DFT results

Crystal; Space group; System; Functional; Remark; Result; expt.
cubic AuW2Se4; Fd-3m; -; DFT (LDA); -; formation enthalpy 0.08 eV per atom; -
tetragonal CSe2; P42/mnm; at 1 GPa; HISS; doubtful; CBM effective mass 0.79 mₑ; -
cubic Sn2Gd2O7; Fd-3m; -; DFT-HSE06; -; theoretical bandgap energy 4.44 eV; band gap 4.9 eV (experimental value quoted from Pei et al.)
rhombohedral Al3GaMg2O8; R3m; -; SevenNet-l3i5 (machine-learned potential); -; formation enthalpy -2.75 eV per atom; -